Within r2SCAN+rVV10, Ti2NbMoS8 in Pmm2 (-2% uniaxial strain along [100]) is found to have an a-axis length of 3.233 Å, a lattice parameter b of 12.19 Å, a c-axis length of 5.752 Å, a volumetric mass density of 3.965 g/cm3, an avg. NN distance rNN of 2.420 Å and a min. S–1NN distance of 2.415 Å.

Within HSE, MnSrTeO₆ in P312 is found to have an a-axis length of 5.065 Å, a c-axis length of 5.428 Å, a volumetric mass density of 5.042 g/cm3 and an avg. NN distance rNN of 1.970 Å.

SnTeS₄ in P1̄ was studied in r2SCAN+D3(BJ), where its a-axis length equals 8.228 Å, its lattice parameter b equals 8.264 Å, its c-axis length equals 9.776 Å, its volumetric mass density equals 4.319 g/cm3, its avg. NN distance rNN equals 2.542 Å and its min. Te–1NN distance equals 2.523 Å.

Within r²SCAN, indium tungsten oxide (In₆WO₁₂) in R3̄ (+2.4% uniaxial strain along [0001]) is found to have an a-axis length of 9.464 Å, a c-axis length of 9.188 Å, a volumetric mass density of 7.443 g/cm3, an avg. NN distance rNN of 2.020 Å, a min. In–1NN distance of 2.069 Å and a longest In–neighbour distance in the first coordination sphere of 2.308 Å. When unstrained In6WO12 (R-3) is measured, a = 9.472, c = 8.939 Å (diffraction).

Within r²SCAN, Mg4Pd3In in P4/mmm is found to have an a-axis length of 4.481 Å, a c-axis length of 6.796 Å, a volumetric mass density of 6.466 g/cm3, an avg. NN distance rNN of 2.770 Å, a min. Mg–1NN distance of 2.726 Å and a longest Mg–neighbour distance in the first coordination sphere of 3.168 Å.

Within r²SCAN, Cu2ZnGeSTe3 in Amm2 is found to have an a-axis length of 8.362 Å, a lattice parameter b of 8.262 Å, a c-axis length of 11.56 Å, a volumetric mass density of 5.656 g/cm3, an avg. NN distance rNN of 2.406 Å and a min. S–1NN distance of 2.257 Å.

titanium manganese oxide (TiMnO₄) in P2₁/c was studied in r²SCAN, where its a-axis length equals 5.362 Å, its lattice parameter b equals 4.509 Å, its c-axis length equals 5.344 Å, its volumetric mass density equals 4.694 g/cm3, its avg. NN distance rNN equals 1.893 Å and its conventional unit cell angle β equals 114.0 °.

Within HSE06+D3, La2SnBr2 in R-3m (-2% biaxial strain in the (0001) plane) is found to have an a-axis length of 4.457 Å, a c-axis length of 30.96 Å, a volumetric mass density of 5.205 g/cm3, an avg. NN distance rNN of 3.109 Å, a min. La–1NN distance of 3.093 Å and a longest La–neighbour distance in the first coordination sphere of 3.172 Å.

Within r²SCAN, the Ti-Rh compound TiRh in P4/mmm (+1% biaxial strain in the (001) plane) is found to have an a-axis length of 2.970 Å, a c-axis length of 3.366 Å, a volumetric mass density of 8.428 g/cm3, an avg. NN distance rNN of 2.692 Å, a min. Ti–1NN distance of 2.692 Å and a longest Ti–neighbour distance in the first coordination sphere of 2.970 Å. In experiments on unstrained TiRh (P4/mmm), a = 2.951, c = 3.354 Å (diffraction). In experiments on unstrained TiRh (phase not stated), the density is 8.31 g/cm³.

Within r²SCAN, cadmium chromium vanadium oxide (CdCr₂VO₆) in R3 is found to have an a-axis length of 5.126 Å, a c-axis length of 13.73 Å, a volumetric mass density of 5.793 g/cm3 and a longest O–neighbour distance in the first coordination sphere of 2.144 Å.

tantalum aluminum silicide (TaAlSi) in P2₁/m (-0.75% biaxial strain in the (010) plane) was studied in r²SCAN, where its a-axis length equals 8.610 Å, its lattice parameter b equals 3.667 Å, its c-axis length equals 11.60 Å, its volumetric mass density equals 8.564 g/cm3, its avg. NN distance rNN equals 2.591 Å and its min. Al–1NN distance equals 2.582 Å.

Al₂PAs in R3m was studied in HSE, where its a-axis length equals 6.823 Å, its lattice parameter b equals 3.940 Å, its c-axis length equals 6.826 Å, its volumetric mass density equals 3.069 g/cm3, its avg. NN distance rNN equals 2.392 Å and its conventional unit cell angle β equals 109.5 °.

Within r²SCAN, platinum nickel germanide (PtNi₂Ge₄) in R3̄m is found to have an a-axis length of 3.817 Å, a c-axis length of 25.40 Å, a volumetric mass density of 9.372 g/cm3, an avg. NN distance rNN of 2.444 Å, a min. Pt–1NN distance of 2.568 Å and a longest Pt–neighbour distance in the first coordination sphere of 2.588 Å.

Cu₂Ba₂PAs in P6̄m2 was studied in r²SCAN, where its a-axis length equals 4.268 Å, its c-axis length equals 9.217 Å, its volumetric mass density equals 5.796 g/cm3, its avg. NN distance rNN equals 2.759 Å, its min. P–1NN distance equals 2.464 Å and its longest P–neighbour distance in the first coordination sphere equals 2.464 Å.

Within HSE, SnSi₄O₉ in C2 (at 6 GPa) is found to have an a-axis length of 6.958 Å, a lattice parameter b of 10.90 Å, a c-axis length of 4.320 Å, a volumetric mass density of 4.163 g/cm3, an avg. NN distance rNN of 1.668 Å and a min. O–1NN distance of 1.595 Å.

Y3ScO6 in R3 was studied in HSE, where its a-axis length equals 5.658 Å, its c-axis length equals 14.80 Å, its volumetric mass density equals 4.949 g/cm3, its avg. NN distance rNN equals 2.163 Å, its min. Sc–1NN distance equals 2.100 Å and its longest Sc–neighbour distance in the first coordination sphere equals 2.191 Å.

Within GGA-PBEsol, AlFe₂B₂ MAB phase is found to have an a-axis length of 2.895 Å, a lattice parameter b of 11.00 Å, a c-axis length of 2.795 Å, a volumetric mass density of 5.983 g/cm3, an avg. NN distance rNN of 1.996 Å and a min. Al–1NN distance of 2.264 Å. In the lab, it shows a = 2.926, b = 11.025, c = 2.871 Å (orthorhombic AlFe2B2 type, 300 K, X-ray powder diffraction, on the paper's own axes).

ZrNbNi2Si4 in P4mm was studied in r²SCAN, where its a-axis length equals 3.602 Å, its c-axis length equals 8.910 Å, its volumetric mass density equals 5.945 g/cm3 and its avg. NN distance rNN equals 2.455 Å.

Pt₄SnS₃Se₇ in P3m1 was studied in HSE06+D3, where its a-axis length equals 3.674 Å, its c-axis length equals 27.03 Å, its volumetric mass density equals 8.133 g/cm3, its avg. NN distance rNN equals 2.492 Å, its min. Sn–1NN distance equals 2.658 Å and its longest Sn–neighbour distance in the first coordination sphere equals 2.668 Å.

27R-SiC in R3m was studied in r²SCAN, where its a-axis length equals 3.077 Å, its c-axis length equals 67.98 Å, its volumetric mass density equals 3.225 g/cm3 and its avg. NN distance rNN equals 1.884 Å. Measurements on it find a = 3.073, c = 67.86 Å (27R) and a density of 3.21 g/cm³ (27R).

the Mg-Pd compound MgPd₂ in Pnma was studied in r²SCAN, where its a-axis length equals 5.483 Å, its lattice parameter b equals 4.133 Å, its c-axis length equals 8.099 Å, its volumetric mass density equals 8.584 g/cm3 and its avg. NN distance rNN equals 2.672 Å. As measured, MgPd2 (Pnma) has a = 5.442, b = 4.167, c = 8.013 Å (powder X-ray diffraction, on the paper's own axes).

L12 AgPt₃ (+1.5% uniaxial strain along [111]) was studied in r²SCAN, where its a-axis length equals 3.980 Å, its volumetric mass density equals 18.27 g/cm3, its avg. NN distance rNN equals 2.795 Å, its min. Ag–1NN distance equals 2.795 Å, its longest Ag–neighbour distance in the first coordination sphere equals 2.833 Å and its mean transverse normal strain equals -0.481 %. As measured, unstrained AgPt3 (AuCu3 I type (L1_2), Pm-3m) has a = 3.9 Å.

the Nb-W-Co compound NbWCo₁₀ in P312 (at 3 GPa) was studied in r²SCAN, where its a-axis length equals 4.383 Å, its c-axis length equals 8.248 Å, its volumetric mass density equals 10.48 g/cm3, its avg. NN distance rNN equals 2.486 Å, its min. Co–1NN distance equals 2.454 Å and its longest Co–neighbour distance in the first coordination sphere equals 2.596 Å.

Within GGA-PBEsol, titanium chromium nitride (Ti₂CrN₃) in I4/mmm (-2.25% biaxial strain in the (001) plane) is found to have an a-axis length of 2.887 Å, a c-axis length of 12.57 Å, a volumetric mass density of 6.014 g/cm3, an avg. NN distance rNN of 2.016 Å, a min. Ti–1NN distance of 1.989 Å and a longest Ti–neighbour distance in the first coordination sphere of 2.205 Å.

C3H9ClSi in P21/m (at 0.5 GPa) was studied in HSE06+D3, where its a-axis length equals 6.139 Å, its lattice parameter b equals 7.488 Å, its c-axis length equals 6.439 Å, its volumetric mass density equals 1.219 g/cm3, its avg. NN distance rNN equals 1.217 Å and its min. Cl–1NN distance equals 2.099 Å. In the lab, C3H9ClSi (P21/m) shows a = 6.292, b = 7.735, c = 6.745 Å (single crystal, 157 K, single-crystal X-ray diffraction, on the paper's own axes).

Within r²SCAN, the Ti-Mo compound Ti₃Mo₅ in P4/mmm is found to have an a-axis length of 3.142 Å, a c-axis length of 12.71 Å, a volumetric mass density of 8.252 g/cm3 and an avg. NN distance rNN of 2.694 Å.

Within r²SCAN, the Sc-Pt-Pd-Ni compound Sc₄Pt₂PdNi in R3̄m (at 8 GPa) is found to have an a-axis length of 4.530 Å, a c-axis length of 22.18 Å, a volumetric mass density of 9.290 g/cm3, an avg. NN distance rNN of 2.731 Å, a min. Sc–1NN distance of 2.719 Å and a longest Sc–neighbour distance in the first coordination sphere of 3.200 Å.

Within r2SCAN+rVV10, SnSi₉C₂ in P3m1 is found to have an a-axis length of 3.784 Å, a c-axis length of 18.18 Å, a volumetric mass density of 2.914 g/cm3 and an avg. NN distance rNN of 2.186 Å.

Within r²SCAN, the Hf-Ni-Ru-Zn compound HfNi₂Ru₄Zn in Amm2 is found to have an a-axis length of 4.302 Å, a lattice parameter b of 5.454 Å, a c-axis length of 9.313 Å, a volumetric mass density of 11.63 g/cm3, an avg. NN distance rNN of 2.563 Å and a min. Hf–1NN distance of 2.628 Å.

Within HSE, ZnCuS₂O₈ in C2/m (+2.25% biaxial strain in the (001) plane) is found to have an a-axis length of 8.037 Å, a lattice parameter b of 5.361 Å, a c-axis length of 6.534 Å, a volumetric mass density of 3.790 g/cm3, an avg. NN distance rNN of 1.552 Å and a min. O–1NN distance of 1.457 Å.

Within HSE06+D3, C₂H₁₂F₆N₆Ti in C2/m is found to have an a-axis length of 12.82 Å, a lattice parameter b of 7.346 Å, a c-axis length of 6.047 Å, a volumetric mass density of 1.811 g/cm3, an avg. NN distance rNN of 1.253 Å and a conventional unit cell angle β of 114.7 °.

famatinite-type GaIn₃As₄ was studied in r²SCAN, where its a-axis length equals 6.000 Å, its c-axis length equals 11.98 Å, its volumetric mass density equals 5.497 g/cm3, its avg. NN distance rNN equals 2.535 Å, its min. Ga–1NN distance equals 2.472 Å and its longest Ga–neighbour distance in the first coordination sphere equals 2.472 Å.